[PBEsol+D3(BJ)] KInSbH (R3m, No. 160): calculated band gap = 0.71 eV
[HSE06] K2Ca2AsP (P4mm, No. 99): calculated band gap = 2.21 eV
[HSE12s] Pt5Cu (C2/m, No. 12): calculated band gap = 0.00 eV
[HSE06] CuSbS (Pnma, No. 62): calculated band gap = 0.67 eV
[HSE06] Fe2Pd8Sb (C2/m), (110) surface, 7.6 Å film: calculated band gap = 0.00 eV
[HSE06] Ti5Ir6Zn (Immm, No. 71): calculated band gap = 0.00 eV
[HISS] rhombohedral praseodymium orthoaluminate: calculated band gap = 5.99 eV
[PBEsol] RuFeIr4 (Pmmm): calculated band gap = 0.00 eV
[rev-vdW-DF2] Pd2SeS3 (100) (P21, No. 4), 11.5-Å-thick slab: calculated band gap = 0.00 eV
[PBEsol] rutile-type zirconium oxide (P42/mnm, No. 136): calculated band gap = 3.57 eV [lab value: ZrO2 (phase not stated): band gap 5.8 eV (gate oxide)]
[HSE06] tetragonal perovskite strontium hafnium oxide: calculated band gap = 5.65 eV [lab value: SrHfO3 (cubic perovskite, Pm-3m): band gap 6.1 eV]
[HSE06] Ta3Mo2 (110) (I4/mmm, No. 139), 6.8-Å-thick slab: calculated band gap = 0.00 eV
[HSE06] LaRhPdSbAs (100) (P4/nmm, No. 129), 8.9-Å-thick slab: calculated band gap = 0.00 eV
[r2SCAN+D3(BJ)+SOC] Sc2PAs (11-20) (R-3m, No. 166), 7.5-Å-thick slab: calculated band gap = 0.00 eV
[PBEsol+D3(BJ)] In2PSb (P-3m1), (10-10) surface, 6.9 Å film: calculated band gap = 0.00 eV
[r2SCAN] Rh3CuZn2 (Cmmm), (010) surface, 18.9 Å film: calculated band gap = 0.00 eV
[N12] Sc3Se2S (100) (Immm, No. 71), 5.6-Å-thick slab: calculated band gap = 0.00 eV
[r2SCAN] Ta3In2Se6 (10-11) (R32, No. 155), 10.1-Å-thick slab: calculated band gap = 0.00 eV
[HSE06] Y3CoTe (010) (P21/m, No. 11), 3.9-Å-thick slab: calculated band gap = 0.00 eV
[HISS+SOC] PtTe (P42/mmc), (101) surface, 10.2 Å film: calculated band gap = 0.84 eV [lab value: bulk PtTe (R-3m): band gap 0 eV (a metal, no gap)]
[HSE06] LaY2In (I-4m2): calculated band gap = 0.00 eV
[evGW@r2SCAN] Li2WO4 (R-3) (remark: doubtful: the k-mesh, or the interpolation on it, may be too coarse): calculated band gap = 9.28 eV [lab value: optical gap 3.5 eV (indirect allowed Tauc fit, UV-Vis Kubelka-Munk Tauc plot)]
[HSE06] BaRhIrSn2 (100) (P4/nmm, No. 129), 6.9-Å-thick slab: calculated band gap = 0.00 eV
[PBEsol] SrAg2AlSe4 (001) (I222, No. 23), 7.8-Å-thick slab: calculated band gap = 0.00 eV
[r2SCAN] Zr3Fe2Ir (110) (P4/mmm, No. 123), 4.5-Å-thick slab: calculated band gap = 0.00 eV
[PBEsol+DMFT] HfTa2Mn3, (110)-oriented film, thickness t ≈ 9 Å: calculated band gap = 0.00 eV
[HSE03] CaMg3Cu3 (0001) (P63/m, No. 176), 10.6-Å-thick slab: calculated band gap = 0.00 eV
[HSE12s] Cs3TaO4 (100) (I-42m, No. 121), 9.2-Å-thick slab: calculated band gap = 3.69 eV
[HSE06] CaAuAs (P-6m2, No. 187): calculated band gap = 0.00 eV
[HSE12+SOC] LaO2 (010) (Immm, No. 71), 13.2-Å-thick slab: calculated band gap = 5.17 eV
[r2SCAN] Ca5Zn4Ga (P4/mmm), (101) surface, 7.1 Å film: calculated band gap = 0.00 eV
[HSE06] CsK2AsO4 (100) (I-42m, No. 121), 9.6-Å-thick slab: calculated band gap = 4.34 eV